DFT results

r2SCAN run on La2Rh6B in Fm-3m finished: E_form = -0.62 eV atom⁻¹
r2SCAN run on D023 HfAl3 finished: E_form = -0.44 eV atom⁻¹; vs experiment: formation enthalpy = -148 kJ/mol (powder, 300 K, high-temperature direct drop calorimetry)
r2SCAN run on ordered Cs0.75Na0.25Pb in Cmcm finished: E_form = -0.40 eV atom⁻¹
r2SCAN run on MnFe in Pmma finished: E_form = 0.14 eV atom⁻¹
r2SCAN run on Mn2Co in I4/mmm finished: E_form = -0.23 eV atom⁻¹
r2SCAN run on MgRh2Sb in Fm-3m finished: E_form = -0.54 eV atom⁻¹
r2SCAN run on TiTaC2 in P4/mmm finished: E_form = -0.90 eV atom⁻¹
r2SCAN run on half-Heusler ZrCoSb in F-43m finished: E_form = -0.77 eV atom⁻¹
r2SCAN run on CeYRh4 in F-43m finished: E_form = -0.73 eV atom⁻¹
r²SCAN+U run on MgV2O5 in Cmcm finished: E_form = -2.63 eV atom⁻¹
r²SCAN+rVV10 run on LaSiTe3 in R-3 finished: E_form = -0.92 eV atom⁻¹
r2SCAN run on Ti2Nb2C3 in C2/m finished: E_form = -0.81 eV atom⁻¹
r2SCAN run on ScSn in Fm-3m finished: E_form = -0.40 eV atom⁻¹
r2SCAN run on Eu3Pd3ZnAs4 in Pmmm finished: E_form = -0.97 eV atom⁻¹
r²SCAN+U+rVV10 run on LiV(PO4)(OH) in P-1 finished: E_form = -2.37 eV atom⁻¹
r2SCAN run on InIrO4 in P21/c finished: E_form = -1.23 eV atom⁻¹
r²SCAN+rVV10 run on Cu(C4H4N2)(NO3)2·2H2O in C2/c finished: E_form = -0.43 eV atom⁻¹
r2SCAN run on Mn3Co3Ga2 in Pmmm finished: E_form = -0.21 eV atom⁻¹
r2SCAN run on ScNiGa2 in Cmcm finished: E_form = -0.69 eV atom⁻¹
r²SCAN+rVV10 run on α-SrCN2 in Pnma finished: E_form = -1.01 eV atom⁻¹; vs experiment: SrCN2 (phase not stated): formation enthalpy = -72.5 kcal/mol (298 K)
r2SCAN run on ordered Sr0.5Ca0.5CO3 in Pmc2_1 finished: E_form = -2.45 eV atom⁻¹
r²SCAN+U run on VMo2O6 in P42/mnm finished: E_form = -2.18 eV atom⁻¹
r2SCAN run on TiAu2 in I4/mmm finished: E_form = -0.48 eV atom⁻¹
r2SCAN run on La3Al2O7 in I4/mmm finished: E_form = -3.48 eV atom⁻¹
r²SCAN+rVV10 run on Lu2Cu(SO4)2(TeO3)2 in P-1 finished: E_form = -2.01 eV atom⁻¹
r2SCAN run on HfFe in Pm-3m finished: E_form = -0.13 eV atom⁻¹
r2SCAN run on RbInTe in Cmcm finished: E_form = -0.84 eV atom⁻¹
r2SCAN run on Ca2Al2SiO7 in P-42_1m finished: E_form = -3.30 eV atom⁻¹; vs experiment: formation enthalpy = -3.4613 eV/atom (gehlenite, single crystal, Al/Si disordered)
r2SCAN run on BaSi2O5 in C2/c finished: E_form = -3.17 eV atom⁻¹; vs experiment: BaSi2O5 (Pnma): formation enthalpy = -609 kcal/mol (298 K)
r2SCAN run on La12Co5In in Immm finished: E_form = -0.10 eV atom⁻¹
r2SCAN run on KV3Se3 in P2_1/m finished: E_form = -1.01 eV atom⁻¹
r²SCAN+U run on hexagonal FeInO3 in P63/mmc finished: E_form = -1.81 eV atom⁻¹